DFT results

formula	space group	case	experiment	method	average volume per atom [Å³ per atom]
PdNa₂C₂	P3̄m1, No. 164	-	-	GGA-PBEsol	17.9
In	Fm-3m	-	In (I4/mmm): volume = 26.14 Å³/atom (diffraction)	r²SCAN	26.1
AlTiSc₂O₆	Fm3̄m, No. 225	-	-	SevenNet-l3i5 (machine-learned potential)	10.6
FeCo3	P4/mmm	-	-	WC	10.7
AgRbI₂	P3̄m1, No. 164	3 GPa	-	GGA-PBE	34.4
ordered Sc₀.₅Ga₀.₅N	R3̄m, No. 166	-	-	PET-OMat-S+D3(BJ) (machine-learned potential)	10.4
ordered In₀.₂₅Ga₀.₇₅P	P3m1, No. 156	-	-	GGA-PBE	22.2
HgPt₃	Pm3̄m, No. 221	ε_biax = -0.8% in the (111) plane	-	GGA-PBEsol	16.0
FeNi2	Cmmm	-	-	EAM (force field)	10.4
ZrCaCSe	P3m1, No. 156	-	-	r2SCAN+SOC	26.3
YPt2SnP	P4/nmm	-	-	GGA-PBEsol	19.2
AuIn	Pm-3m	-	-	PBE+D3	20.7